First-principles data

CrAsS4, sheet by DFT-r2SCAN (remark: not the ground state) => magnetic moment per atom 0.50 μB per atom
ZnSnPAs (I212121) by DFT-PBE => ΔE$_f$ -0.19 eV/atom
ordered Cd$_{0.5}$Zn$_{0.5}$O (P3m1), -3% axial strain in the [0001] direction by DFT-HSE06 => theoretical minimum direct band gap 1.272 eV
H5 K3 Zn1 (I4/mcm), (001) biaxial strain, ε = +1.5% by DFT-PBEsol => theoretical minimum direct band gap 3.572 eV
wurtzite zinc selenide by DFT-PBE => mass per unit volume 5.065 g/cm³, avg. NN distance r$_{NN}$ 2.485 Å, lattice parameter along the a axis 4.052 Å, lattice constant c 6.655 Å, ⟨d⟩ from the Se site to its 4 NNs 2.486 Å [experiment: density 5.28 g/cm³ (wurtzite), a = 4.01, c = 6.54 Å (wurtzite)]
Co1 Ir1 Ru1 W1 (Pmmm), +1.5% [100] uniaxial strain, lateral dimensions fixed by MACE-MPA-0 (machine-learned potential) => lowest q = 0 optical phonon frequency ν$_{opt}$ (minus sign if imaginary) 108.6 cm^-1
ordered Hf$_{0.5}$Ti$_{0.5}$Se$_2$ (Cmmm), +4.5% axial strain in the [100] direction by DFT-r2SCAN => lattice parameter along the a axis 9.231 Å, lattice constant b 8.958 Å, lattice constant c 3.647 Å, mass per unit volume 5.972 g/cm³, avg. NN distance r$_{NN}$ 2.561 Å, distance from hafnium to the closest atom in its first coordination shell 2.582 Å
PtSe2, sheet by HSE06@PBE => IP 6.06 eV
Au1 In2 Sn1 (P3m1), keeping the In$_2$CuSn lattice by DFT-PBE => theoretical VBM–CBM gap 0.00 eV
B1 rubidium fluoride by GW (G0W0 from PBE) => theoretical VBM–CBM gap 8.78 eV [experiment: band gap 10.3 eV (rock salt, mostly low-temperature values)]
C3 Nb1 Ta2 (P-3m1) by MACE-MPA-0 (machine-learned potential) => lowest q = 0 optical phonon frequency ν$_{opt}$ (minus sign if imaginary) 73.92 cm^-1
Ge2 Ni3 Pd1 Si2 (Pm) by DFT-PBE => lattice parameter along the a axis 5.421 Å, lattice constant b 3.436 Å, lattice constant c 5.886 Å, mass per unit volume 7.329 g/cm³, avg. NN distance r$_{NN}$ 2.354 Å, ∠(a, c) of the conventional cell 90.47 °
As1 Bi4 I1 O4 (C2/m), -0.75% axial strain in the [001] direction by SevenNet-0 (machine-learned potential) => cell volume per atom 20.5 Å^3/atom
Ca1 Ga9 Ni1 (P6$_3$/mmc) by DFT-PBE => cell volume per atom 18.4 Å^3/atom
CuPt-ordered GaP$_{0.5}$As$_{0.5}$ (R3m), (11-20) biaxial strain, ε = -1.5% by DFT-PBEsol => theoretical VBM–CBM gap 0.95 eV [experiment: unstrained GaP0.5As0.5 (alloy, F-43m): band gap 2.0 eV (300 K)]
Ga1 In1 N3 Y1 (I4mm) by PBE0 (remark: doubtful: the step to a band edge, which was taken from another method's bands, may not hold here) => theoretical VBM–CBM gap 1.56 eV
sodium indate (R-3m), (0001) biaxial strain, ε = +2.4% by revPBE+D3 (remark: doubtful) => directional harmonic mean hole mass ⟨1/m$_h$*⟩⁻¹ 3.323 m₀
AgCuAs2S2 (Pmn21), +1% biaxial strain in the (001) plane by MACE-MPA-0 (machine-learned potential) => cell volume per atom 22.2 Å^3/atom
18R-zinc sulfide, +1% axial strain in the [0001] direction by Stillinger-Weber (force field) => ΔE vs. the undeformed cell 0.379 meV atom⁻¹, uniaxial normal stress (compression negative) 0.620 GPa
ordered Mg$_{0.5}$Zn$_{0.5}$O (I-42d), (100) biaxial strain, ε = -1% by HSE06@PBE => theoretical minimum direct band gap 3.787 eV [experiment: Mg0.5Zn0.5O (alloy, P63mc): band gap 4.5 eV (film)]
CoCuSi4 (R-3m), +1.5% biaxial strain in the (0001) plane by PET-MAD-S 1.6 (machine-learned potential) => ΔE vs. the undeformed cell 3.788 meV atom⁻¹, average in-plane stress (σ$_{xx}$ + σ$_{yy}$)/2 (tensile > 0) 3.028 GPa
Fe1 La1 S3 (Pm-3m) by DFT-PBEsol => lattice parameter along the a axis 4.505 Å, mass per unit volume 5.283 g/cm³, avg. NN distance r$_{NN}$ 2.439 Å
Ba2 O9 Sr1 Ti3 (Cmmm), +0.8% axial strain in the [100] direction by DFT-r2SCAN => cell volume per atom 12.6 Å^3/atom
3R-silver nickelate, -2.4% axial strain in the [11-20] direction by WC => density of states N(E) averaged over approximately E$_F$ ± 0.2 eV 0.490 states/eV per atom, average Fermi velocity 2.469 10⁵ m/s, DOS spin polarization near E$_F$ 60.14 %, maximum site-projected spin moment 0.640 μ_B [experiment: unstrained AgNiO2 (2H hexagonal, charge-ordered sqrt3 x sqrt3 cell, P6322): ordered moment 1.522 μB (for Ni, 4 K, neutron powder diffraction)]